Au1 Na1 O1 [Cmme] | revPBE | V/N 20.0 Å^3/atom
Li2BiVS6 [R-3] | GGA-PBEsol | V/N 19.2 Å^3/atom
Ba3 O9 Ti2 Zr1 [Cmmm], -3% uniaxial strain along [100] | MACE-MPA-0+D3(BJ) (machine-learned potential) | V/N 13.4 Å^3/atom
ordered Ga1.5Al1.5NP2 [Cm], +0.8% biaxial strain in the (010) plane | LDA | V/N 16.7 Å^3/atom
Ge1 S4 Sb2 [I-4m2] | r2SCAN+rVV10 | V/N 22.7 Å^3/atom
B2 O7 Pb1 Sc2 [R32], +1% uniaxial strain along [0001] | GGA-PBE | V/N 17.2 Å^3/atom
Na1 S1 Sb1 Te1 [Pmm2] | GGA-PBE | V/N 27.3 Å^3/atom
As2 Cu2 O7 [C2], -1% biaxial strain in the (100) plane | GGA-PBE (remark: not the ground state) | V/N 13.1 Å^3/atom [experiment: unstrained As2 Cu2 O7 (C2/c): volume 12.40 Å³/atom (293 K, diffraction)]